DFT results

r2SCAN meta-GGA gives Bi2SbTe3 (P-3m1) a volume of 35.5 Å³/atom. r2SCAN meta-GGA gives the yttrium aluminum niobium oxide Y7Al24NbO48 (P1, #1) a volume of 10.6 Å³/atom. r2SCAN+U predicts that Y16Mo15PoO48 (P-1, #2) has a volume of 12.5 Å³/atom. r2SCAN meta-GGA predicts that Ga2AlSb3 (I-4m2) has a volume of 29.0 Å³/atom. r2SCAN+rVV10 predicts that GeB31N32 (Imm2, #44) has a volume of 8.9 Å³/atom. r2SCAN+rVV10 predicts that AgIn2AlSb2Te2 (P-4m2, #115) has a volume of 32.6 Å³/atom. PBE0 gives LiCa7Zr8(BO3)16 (P1) a volume of 11.4 Å³/atom. r2SCAN meta-GGA predicts that the Pr-Ni-Hg compound Pr2Ni2Hg (Cmmm, #65) has a volume of 22.1 Å³/atom. r2SCAN+rVV10 predicts that the zinc gallium tin antimonide ZnGaSnSb3 (Imm2, #44) has a volume of 30.3 Å³/atom. r2SCAN meta-GGA predicts that the bismuth iron gallium sulfide Bi7FeGa16S32 (I4, #79) has a volume of 24.5 Å³/atom. r2SCAN meta-GGA gives the copper zinc phosphide Cu4ZnP10 (R3m, #160) a volume of 18.7 Å³/atom. r2SCAN meta-GGA predicts that Y3Pd4 (R-3) has a volume of 20.6 Å³/atom. r2SCAN meta-GGA gives the potassium bismuth telluride KBiTe2 (R-3m, #166) a volume of 37.2 Å³/atom. r2SCAN meta-GGA predicts that the mercury molybdenum oxide HgMoO4 (C2/c, #15) has a volume of 13.8 Å³/atom. When it is measured, the volume is 13.58 Å³/atom (diffraction). r2SCANh predicts that Sr16Ge7WO32 (P1) has a volume of 15.0 Å³/atom. r2SCAN+rVV10 gives Mg2Ga2Se2S3 (P-3m1, #164) a volume of 21.3 Å³/atom.